MgHgZnSSe2 (space group No. 9) by PET-OMat-S+D3(BJ) (machine-learned potential) -> mean atomic volume 24.6 A^3/atom
CoNiSn4 (space group No. 166) by PET-OMat-S (machine-learned potential) -> mean atomic volume 20.1 A^3/atom
stannite Cu2MnGeSe4 by DFT-r2SCAN -> mean atomic volume 22.3 A^3/atom
Pt3S4O2 (space group R3) by HSE06+D3(BJ) -> mean atomic volume 15.1 A^3/atom
PtS (space group No. 131) by GFN1-xTB (tight binding) (remark: doubtful: it relaxed to a cell whose proportions differ from the given one's by over 8%) -> mean atomic volume 18.6 A^3/atom; vs lab value: volume 18.36 Å³/atom (diffraction)
HfRhBi (space group No. 216) by MS2 -> mean atomic volume 21.3 A^3/atom
ScRuRhGa (space group No. 216) by TPSS -> mean atomic volume 14.8 A^3/atom
Hf6ZnAg5 (space group No. 35) by N12 -> mean atomic volume 18.8 A^3/atom
PtAs2O2 (space group No. 166), at 3 GPa by r2SCAN+rVV10 -> mean atomic volume 15.4 A^3/atom
Nb2CoNi3Si4 (space group No. 21) by SevenNet-0 (machine-learned potential) -> mean atomic volume 13.1 A^3/atom
Al5N2PAs2 (space group No. 8) by HISS+SOC -> mean atomic volume 16.1 A^3/atom
BaCu2Se2 (space group No. 141) by DFT (LDA) -> mean atomic volume 25.9 A^3/atom; vs lab value: BaCu2Se2 (Pnma): volume 21.75 Å³/atom (diffraction)